Ti3Se2Te4 (space group P3m1), uniaxially strained by +1.5% along [11-20] | PBE+D3(BJ) | lattice constant a 3.627 Å | lattice constant c 18.67 Å | density 6.282 g/cm³ | mean distance to the nearest neighbour 2.652 Å | shortest distance from Te to its first shell of neighbours 2.732 Å | longest distance from Te to its first shell of neighbours 2.780 Å
CoSb2O6 (space group P42/mnm) | PBE+U | lattice constant a 4.726 Å | lattice constant c 9.424 Å; vs experimental value: a = 4.649, c = 9.276 Å (powder, neutron diffraction)
Ca3Cu2O4Cl2 (space group I4/mmm) | r²SCAN | lattice constant a 3.836 Å | lattice constant c 21.53 Å | density 4.007 g/cm³ | mean distance to the nearest neighbour 2.231 Å | shortest distance from Ca to its first shell of neighbours 2.465 Å | longest distance from Ca to its first shell of neighbours 2.492 Å; vs experimental value: a = 3.861, c = 21.349 Å (powder X-ray diffraction)
CuAlCr4S8 (space group F-43m) | GGA-PBE | lattice constant a 9.964 Å | density 3.726 g/cm³ | mean distance to the nearest neighbour 2.321 Å | shortest distance from S to its first shell of neighbours 2.296 Å | longest distance from S to its first shell of neighbours 2.453 Å; vs experimental value: a = 9.941 Å (300 K, synchrotron powder XRD)
CoPd3GeSi3 (space group Pm) | GGA-PBEsol | lattice constant a 5.499 Å | lattice constant b 3.364 Å | lattice constant c 6.077 Å | density 7.904 g/cm³ | mean distance to the nearest neighbour 2.369 Å | β of the conventional cell 90.13 °
SrFCl (space group F-43m) | LDA | lattice constant a 6.346 Å | density 3.692 g/cm³ | mean distance to the nearest neighbour 2.748 Å
ε-titanium dihydride, biaxial ε_∥ = -1%, (110) plane | GGA-PBEsol | lattice constant a 3.185 Å | lattice constant c 4.094 Å | density 3.991 g/cm³ | mean distance to the nearest neighbour 1.893 Å | shortest distance from H to its first shell of neighbours 1.893 Å | longest distance from H to its first shell of neighbours 2.279 Å; vs experimental value: unstrained TiH2 (I4/mmm): a = 3.193, c = 4.267 Å (diffraction); unstrained TiH2 (face-centred tetragonal, I4/mmm): density 3.91 g/cm³
trimagnesium diarsenide (space group Pn-3m) | r²SCAN | lattice constant a 6.163 Å | density 3.161 g/cm³ | mean distance to the nearest neighbour 2.669 Å | shortest distance from As to its first shell of neighbours 2.669 Å | longest distance from As to its first shell of neighbours 2.669 Å; vs experimental value: a = 6.1 Å (diffraction); Mg3As2 (phase not stated): density 3.148 g/cm³ (298 K, cubic)
HfNbSe4, sheet, -0.5% uniaxial strain in its plane, at right angles to a shortest lattice vector | GGA-PBEsol | lattice constant a 3.551 Å | lattice constant b 6.143 Å | mean distance to the nearest neighbour 2.606 Å | height between the outermost atoms 3.275 Å | shortest distance from Nb to its first shell of neighbours 2.598 Å | longest distance from Nb to its first shell of neighbours 2.604 Å
CuO (space group P42/mmc), +1.6% biaxial strain in the (001) plane | r²SCAN | lattice constant a 2.945 Å | lattice constant c 5.078 Å | density 5.999 g/cm³ | mean distance to the nearest neighbour 1.944 Å | shortest distance from O to its first shell of neighbours 1.944 Å | longest distance from O to its first shell of neighbours 1.944 Å; vs experimental value: unstrained CuO (tenorite, C2/c): density 6.4 g/cm³
Ba3HfZr2O9 (space group Cmmm) | GGA-PBEsol | lattice constant a 5.907 Å | lattice constant b 17.72 Å | lattice constant c 4.177 Å | density 6.964 g/cm³ | mean distance to the nearest neighbour 2.259 Å | shortest distance from Hf to its first shell of neighbours 2.079 Å
NbSiC2 (space group P6_3mc) | GGA-PBE | lattice constant a 3.223 Å | lattice constant c 11.05 Å | density 4.842 g/cm³ | mean distance to the nearest neighbour 1.966 Å
alpha-aluminium oxide (space group R-3c), biaxial ε_∥ = -2.4%, (0001) plane | GGA-PBE | lattice constant a 4.693 Å | lattice constant c 13.27 Å | density 4.014 g/cm³ | mean distance to the nearest neighbour 1.847 Å | shortest distance from O to its first shell of neighbours 1.847 Å | longest distance from O to its first shell of neighbours 1.969 Å; vs experimental value: unstrained Al2O3 (R-3c): density 3950 kg/m³ (fiber FP); unstrained Al2O3 (α (corundum), R-3c): a = 4.759 Å
In2GaN3 (space group Cm), uniaxially strained by -1.2% along [001] | GGA-PBE | lattice constant a 12.80 Å | lattice constant b 3.457 Å | lattice constant c 8.107 Å | density 6.533 g/cm³ | mean distance to the nearest neighbour 2.053 Å | shortest distance from Ga to its first shell of neighbours 1.958 Å
Hf5NbN6 (space group C2/m) | GGA-PBE | lattice constant a 13.93 Å | lattice constant b 3.195 Å | lattice constant c 6.390 Å | density 12.83 g/cm³ | mean distance to the nearest neighbour 2.234 Å | β of the conventional cell 103.2 °
BaPdNiAs2 (space group I-4m2), +1% biaxial strain in the (110) plane | GGA-PBEsol | lattice constant a 4.267 Å | lattice constant c 11.35 Å | density 7.271 g/cm³ | mean distance to the nearest neighbour 2.634 Å | shortest distance from As to its first shell of neighbours 2.438 Å | longest distance from As to its first shell of neighbours 2.438 Å